[PET-MAD-S 1.6 (machine-learned potential)] CaPdO3 (P63/mmc), at 4 GPa: volume = 12.1 Å³ per atom
[WC] PbHgS2 (C2/m): volume = 23.1 Å³ per atom
[GGA-PBEsol] Li2UO4 (I4/mmm): volume = 13.8 Å³ per atom [lab value: Li2UO4 (Pnma): volume 11.73 Å³/atom (diffraction)]
[rev-vdW-DF2] Pt2S2SeTe (P1), P1 order with 58% unlike pairs: volume = 20.7 Å³ per atom
[r²SCAN] Cu2GeSeS2 (Cc): volume = 19.3 Å³ per atom
[r²SCAN] MAX-phase V2GaC: volume = 11.8 Å³ per atom
[PET-OMAD-S (machine-learned potential)] ZrTi5AlP2 (Amm2): volume = 15.9 Å³ per atom
[rVV10] C40H24S2 (P-1), at 1 GPa: volume = 9.5 Å³ per atom [lab value: C40H24S2 (P-1) at ambient pressure: volume 10.57 Å³/atom (200 K, diffraction)]
[HSE06+D3] C6H4Br2S (P21/c): volume = 15.0 Å³ per atom [lab value: volume 14.62 Å³/atom (173 K, diffraction)]
[PET-OMat-S (machine-learned potential)] fluorite-type PtSn2 (Fm-3m): volume = 23.4 Å³ per atom [lab value: volume 22.19 Å³/atom (diffraction)]
[r²SCAN] SrInAlSe4 (P4/nbm): volume = 29.0 Å³ per atom
[GGA-PBEsol] InMnGaH6 (P312) (remark: doubtful): volume = 9.6 Å³ per atom